Simulation summary

Calculations on cubic barium zirconate with BLYP (remark: the highest polar mode's) yield a zone-center TO phonon frequency of 456 cm^-1.
Calculations on Pb3Bi2S6 (Cmcm) with vdW-DF-cx yield an elastic stiffness coefficient c33 of 96.7 GPa, an elastic stiffness coefficient c44 of 7.3 GPa and an elastic stiffness coefficient c66 of 41.3 GPa.
With r2SCAN+rVV10, corrected for spin-orbit coupling, we obtain for KY(TeO3)2 (Pnma, no. 62) a formation energy of -2.07 eV per atom.
Calculations on MnGeP2 (manganese germanium diphosphide) (I-42d, no. 122) with BLYP yield a cell parameter a of 5.635 Å and a c of 10.869 Å.
With PBE, we obtain for AlI3 (aluminum iodide) (P21/c, no. 14) a cell parameter a of 10.356 Å, a cell parameter along the b axis of 6.943 Å, a c of 12.889 Å and a unit-cell angle β of 108.50 degrees.
Calculations on Sr (Fm-3m) with revPBE+D3 yield an isotropic shear modulus of 6.81 GPa, a polycrystalline Young's modulus E of 17.1 GPa, an isotropic Poisson's ratio of 0.252, an elastic stiffness coefficient c11 of 14.0 GPa, an elastic stiffness coefficient c12 of 10.2 GPa and an elastic stiffness coefficient c13 of 10.2 GPa. In the lab, Sr (Fm-3m) shows a shear modulus of 6.03 GPa, a Young's modulus of 16 GPa (fcc), a Poisson's ratio of 0.28 (fcc, polycrystal), a C11 of 17 GPa (from measured phonon spectra) and a C12 of 9.9 GPa (single crystal, 298 K).
Calculations on Zn3In2S6 (P3m1) with optB86b-vdW yield a cell parameter a of 3.875 Å and a c of 18.292 Å. In the lab, Zn3In2S6 (P3m1) shows a = 3.87, c = 18.9 Å (X-ray diffraction).
With vdW-DF-cx, we obtain for Pb3Bi(PO4)3 (Cc, no. 9) an average volume per atom of 14.7 Å³/atom.
Calculations on YPtSb (yttrium platinum antimonide) (F-43m, no. 216) with revPBE yield a cell parameter a of 6.655 Å. Experiment gives it a = 6.532 Å (powder).
With optB88-vdW, we obtain for EuIr2Si2 (I4/mmm, no. 139) a total magnetic moment per atom of 1.35 μ_B/atom.
Calculations on paraelectric antimony sulfoiodide with HSE06, corrected for spin-orbit coupling yield a theoretical smallest direct gap of 2.31 eV. Measurements on SbSI (Pnma) find a smallest direct gap of 1.88 eV (paraelectric, along c, 298 K, E parallel to c, absorption edge).
Calculations on otavite (CdCO3) (R-3c) with revPBE+D3 yield a bulk modulus K of 96 GPa. Experimentally, it has a bulk modulus of 98 GPa (powder, 295 K, X-ray P-V data to 7.3 GPa).